Task: estimate the revPBE0 result for B on the Ga site (site 2 of 7) in monoclinic AlGa₇P₈ in No. 8 (7.14% B substitution).
Answer: calculated maximum gap around the Fermi energy 2.106 eV and calculated highest occupied to lowest unoccupied eigenvalue gap 2.106 eV

Q: What does LC-ωPBE give for Lu substituting for Sc in BaSc2O4 in I41/amd (1 in 8)?
A: The calculated maximum gap around the Fermi energy is 10.15 eV and the calculated highest occupied to lowest unoccupied eigenvalue gap is 10.15 eV.

Q: What does r2SCAN0+SOC give for In5GaAs4Sb2 in Pmm2?
A: The calculated maximum gap around the Fermi energy is 0.832 eV and the calculated highest occupied to lowest unoccupied eigenvalue gap is 0.832 eV.

Task: estimate the HSE06 hybrid DFT result for a neutral Pd vacancy in tetragonal PdNa₂H₄ in No. 139 (28 atoms/cell).
Answer: calculated maximum gap around the Fermi energy 2.623 eV and calculated highest occupied to lowest unoccupied eigenvalue gap 2.623 eV

Q: What does DD-RSH-CAM give for MnCrF5 in C2/c?
A: The calculated maximum gap around the Fermi energy is 7.589 eV, the calculated highest occupied to lowest unoccupied eigenvalue gap is 7.589 eV and the largest single-site spin moment (m_max) is 4.469 μB.

Q: What does HISS give for monoclinic BiS₂ in No. 12?
A: The calculated maximum gap around the Fermi energy is 1.880 eV and the calculated highest occupied to lowest unoccupied eigenvalue gap is 1.880 eV.
Experiment gives BiS2 (C2/m) an optical gap of 1.1 eV (at an unstated temperature, by UV-Vis-NIR spectroscopy).

Task: estimate the SCAN+rVV10 result for a freestanding sheet of TeAsCl.
Answer: calculated maximum gap around the Fermi energy 1.903 eV and calculated highest occupied to lowest unoccupied eigenvalue gap 1.903 eV

Q: What does HSE06 hybrid DFT give for Cr substituting for Mg in geikielite (MgTiO3) in R-3 (1 in 14)?
A: The calculated maximum gap around the Fermi energy is 2.466 eV, the net spin magnetization integrated over the cell is 4 μB and the largest single-site spin moment (m_max) is 3.318 μB.
In experiments on undoped MgTiO3 (R-3), the band gap is 3.7 eV (298 K).

Task: estimate the HSE12s result for In on the Sn site in a sheet of Pt₂SnSe₆ (1 in every 4 substituted).
Answer: calculated maximum gap around the Fermi energy 1.891 eV, net spin magnetization integrated over the cell 1 μB and largest single-site spin moment (m_max) 0.045 μB

Task: estimate the DSH result for Nb on the S site in rhombohedral MgBaS₂O₈ in No. 148 (1 in every 8 substituted).
Answer: calculated maximum gap around the Fermi energy 5.872 eV, calculated highest occupied to lowest unoccupied eigenvalue gap 2.452 eV, net spin magnetization integrated over the cell 1 μB and largest single-site spin moment (m_max) 0.388 μB

Q: What does HSE06 hybrid DFT give for Ti on the Sc site in monoclinic RuSc₂LiO₆ in No. 14 (1 in every 8 substituted) (remark: not the ground state; doubtful)?
A: The calculated maximum gap around the Fermi energy is 1.249 eV.

Task: estimate the vdW-DF-cx result for P on the O site (site 2 of 3) in orthorhombic Hf₂Sr₃O₇ in No. 68 (1 in every 14 substituted).
Answer: calculated maximum gap around the Fermi energy 2.954 eV and calculated highest occupied to lowest unoccupied eigenvalue gap 0.000 eV

Q: What does HSE06 hybrid DFT give for Te on the S site (site 5 of 8) in monoclinic Zn₃HgS₄ in No. 6 (1 in every 16 substituted)?
A: The calculated maximum gap around the Fermi energy is 1.720 eV and the calculated highest occupied to lowest unoccupied eigenvalue gap is 1.720 eV.

Q: What does TASK give for Gd substituting for La in La2PdO2 in I4/mmm (1 in 10)?
A: The calculated maximum gap around the Fermi energy is 0.562 eV and the calculated highest occupied to lowest unoccupied eigenvalue gap is 0.562 eV.

Q: What does r2SCAN meta-GGA give for Ba on the La site (site 3 of 4) in monoclinic LaP₂ in No. 9 (1 in every 8 substituted)?
A: The calculated maximum gap around the Fermi energy is 0.722 eV and the calculated highest occupied to lowest unoccupied eigenvalue gap is 0.000 eV.

Task: estimate the HISS result for S on the O site in cubic AuScBa₂O₆ in No. 225 (1 in every 24 substituted).
Answer: calculated maximum gap around the Fermi energy 2.875 eV and calculated highest occupied to lowest unoccupied eigenvalue gap 2.875 eV

Task: estimate the HSE06 hybrid DFT result for Zn substituting for Cd in CdCN2 in R-3m (1 in 8).
Answer: calculated maximum gap around the Fermi energy 3.420 eV and calculated highest occupied to lowest unoccupied eigenvalue gap 3.420 eV

Q: What does GGA-PBEsol give for N on the O site (site 7 of 7) in triclinic CsHS₂O₇ in No. 2 (1 in every 28 substituted)?
A: The calculated maximum gap around the Fermi energy is 4.625 eV and the calculated highest occupied to lowest unoccupied eigenvalue gap is 1.011 eV.

Q: What does DD-PBE0 give for a neutral Ga-on-In antisite in orthorhombic Al₃GaInN₅ in No. 44 (50 atoms/cell)?
A: The calculated maximum gap around the Fermi energy is 3.703 eV and the calculated highest occupied to lowest unoccupied eigenvalue gap is 3.703 eV.

Q: What does RS-DDH give for tetragonal CrSrF₄ in No. 140?
A: The calculated maximum gap around the Fermi energy is 6.449 eV, the calculated highest occupied to lowest unoccupied eigenvalue gap is 6.449 eV and the largest single-site spin moment (m_max) is 3.720 μB.

Task: estimate the LAK result for a neutral interstitial O atom in orthorhombic Ga₂In₂P₃As in No. 38 (32 atoms/cell).
Answer: calculated maximum gap around the Fermi energy 1.536 eV and calculated highest occupied to lowest unoccupied eigenvalue gap 1.536 eV

Q: What does DD-r2SCANH give for S on the O site in cubic perovskite TaKO₃ (4.17% S substitution)?
A: The calculated maximum gap around the Fermi energy is 3.697 eV and the calculated highest occupied to lowest unoccupied eigenvalue gap is 3.697 eV.
When TaKO3 (Pm-3m) is measured, the band gap is 3.5 eV (n-type).

Q: What does HSE03 give for In on the Al site (site 1 of 3) in monoclinic Al₃Ga₅As₇Sb in No. 6 (1 in every 6 substituted)?
A: The calculated maximum gap around the Fermi energy is 0.868 eV and the calculated highest occupied to lowest unoccupied eigenvalue gap is 0.868 eV.

Q: What does r2SCAN meta-GGA give for Si on the Ge site in orthorhombic CdRb₂Ge in No. 63 (1 in every 8 substituted)?
A: The calculated maximum gap around the Fermi energy is 0.356 eV and the calculated highest occupied to lowest unoccupied eigenvalue gap is 0.356 eV.

Task: estimate the GGA-PBEsol result for N substituting for O (next to 1 Bi) in KBa2BiO5 in Immm (1 in 20).
Answer: calculated maximum gap around the Fermi energy 0.644 eV and calculated highest occupied to lowest unoccupied eigenvalue gap 0.644 eV

Task: estimate the DD-r2SCANH result for Sb substituting for S (site 2 of 2) in SeS in P212121 (1 in 16) (remark: doubtful).
Answer: calculated maximum gap around the Fermi energy 0.970 eV

Task: estimate the AM05 result for delafossite AlAgO₂ in No. 166.
Answer: calculated maximum gap around the Fermi energy 1.556 eV and calculated highest occupied to lowest unoccupied eigenvalue gap 1.556 eV
In experiments on it, the optical gap is 3.6 eV (powder, diffuse reflectance).

Q: What does GGA-PBEsol give for a neutral Se vacancy in orthorhombic Zn₃BeS₂Se₂ in No. 35 (32 atoms/cell)?
A: The calculated maximum gap around the Fermi energy is 2.119 eV and the calculated highest occupied to lowest unoccupied eigenvalue gap is 2.119 eV.

Q: What does HSE06 hybrid DFT give for a neutral La vacancy in tetragonal ZnCdLa₂As₂O₂ in No. 115 (32 atoms/cell)?
A: The calculated maximum gap around the Fermi energy is 1.631 eV and the calculated highest occupied to lowest unoccupied eigenvalue gap is 0.000 eV.

Q: What does HSE06+D3(BJ) give for Al on the Sn site (site 1 of 2) in trigonal Sn₂GeSSe₅ in No. 156 (1 in every 8 substituted)?
A: The calculated maximum gap around the Fermi energy is 0.475 eV and the calculated highest occupied to lowest unoccupied eigenvalue gap is 0.000 eV.

Task: estimate the HSE12 result for CrIn2SbO8 in Cmmm.
Answer: calculated maximum gap around the Fermi energy 1.787 eV, calculated highest occupied to lowest unoccupied eigenvalue gap 1.787 eV and largest single-site spin moment (m_max) 1.361 μB

Task: estimate the HSE06 hybrid DFT result for chalcopyrite GaCuSe₂ in No. 122.
Answer: calculated maximum gap around the Fermi energy 1.361 eV and calculated highest occupied to lowest unoccupied eigenvalue gap 1.361 eV
In the lab, it shows a band gap of 1.68 eV (chalcopyrite).